Calculated properties

Q: What does MACE-MPA-0 (machine-learned potential) give for TlGaSeTe (P4mm) (remark: without LO-TO splitting)?
A: The highest-frequency Γ mode without LO–TO splitting is 97 cm⁻¹.

Q: What does vdW-DF-cx give for Cs<sub>3</sub>NbO<sub>8</sub> (I-42m) (remark: without LO-TO splitting)?
A: The highest-frequency Γ mode without LO–TO splitting is 881 cm⁻¹.
Experimentally, Cs3NbO8 (I-42m) has a highest zone-centre phonon of 835 cm⁻¹ (powder, room-temperature Raman).

Q: What does PBE+D3(BJ) give for In<sub>2</sub>O<sub>2</sub>BrI (P4mm) (remark: without LO-TO splitting)?
A: The highest-frequency Γ mode without LO–TO splitting is 560 cm⁻¹.

Task: estimate the PET-OMat-S+D3(BJ) (machine-learned potential) result for WMoSe2Te2 (P-6m2) (remark: without LO-TO splitting).
Answer: highest-frequency Γ mode without LO–TO splitting 336 cm⁻¹

Q: What does rev-vdW-DF2 give for carbon (C) (R-3m) (+1.6% biaxial strain in the (0001) plane, other dimensions held) (remark: without LO-TO splitting)?
A: The highest-frequency Γ mode without LO–TO splitting is 1470 cm⁻¹.
As measured, unstrained C (diamond, Fd-3m) has a highest zone-centre phonon of 1332 cm⁻¹ (single crystal, T2g, Raman).

Task: estimate the PET-OMat-S (machine-learned potential) result for GaAlAs<sub>2</sub> (P3m1) (remark: without LO-TO splitting).
Answer: highest-frequency Γ mode without LO–TO splitting 346 cm⁻¹

Q: What does SevenNet-l3i5 (machine-learned potential) give for BaCaNb<sub>2</sub>O<sub>6</sub> (P4/mmm) (remark: without LO-TO splitting)?
A: The highest-frequency Γ mode without LO–TO splitting is 623 cm⁻¹.

Task: estimate the SevenNet-0 (machine-learned potential) result for TiAgAl<sub>2</sub> (P4/mmm) (remark: without LO-TO splitting).
Answer: highest-frequency Γ mode without LO–TO splitting 278 cm⁻¹

Q: What does DFT-PBE give for wurtzite zinc selenide (+2% biaxial strain in the (0001) plane, other dimensions held) (remark: without LO-TO splitting)?
A: The highest-frequency Γ mode without LO–TO splitting is 195 cm⁻¹.
When unstrained ZnSe (zincblende, F-43m) is measured, the highest zone-centre phonon is 207 cm⁻¹ (Raman scattering).

Q: What does MACE-MPA-0 (machine-learned potential) give for HfGeSiO<sub>6</sub> (P2) (remark: without LO-TO splitting)?
A: The highest-frequency Γ mode without LO–TO splitting is 997 cm⁻¹.

Q: What does DFT-r2SCAN give for Al<sub>4</sub>PAs<sub>2</sub>Sb (R3m) (+1% uniaxial strain along [0001]) (remark: without LO-TO splitting)?
A: The highest-frequency Γ mode without LO–TO splitting is 426 cm⁻¹.

Q: What does GFN1-xTB (tight binding) give for SiGe (R3m) (+2.4% biaxial strain in the (0001) plane) (remark: without LO-TO splitting)?
A: The highest-frequency Γ mode without LO–TO splitting is 371 cm⁻¹.
In the lab, Si0.5Ge0.5 (diamond-type random alloy, Fd-3m) shows a highest zone-centre phonon of 490 cm⁻¹ (film, 300 K, Raman scattering).

Q: What does PET-OMat-S (machine-learned potential) give for GeSb2SeTe3 (Imm2) (remark: without LO-TO splitting)?
A: The highest-frequency Γ mode without LO–TO splitting is 210 cm⁻¹.

Task: estimate the PBE+D3 result for BaAl<sub>4</sub> (I4/mmm) (+4.5% biaxial strain in the (001) plane, other dimensions held) (remark: without LO-TO splitting).
Answer: highest-frequency Γ mode without LO–TO splitting 282 cm⁻¹

Task: estimate the DFT-r2SCAN result for CsCl-type LaHg (remark: without LO-TO splitting).
Answer: highest-frequency Γ mode without LO–TO splitting 73 cm⁻¹

Task: estimate the DFT-PBEsol result for Al<sub>2</sub>Cu (P-3m1) (+1.5% biaxial strain in the (11-20) plane) (remark: without LO-TO splitting).
Answer: highest-frequency Γ mode without LO–TO splitting 330 cm⁻¹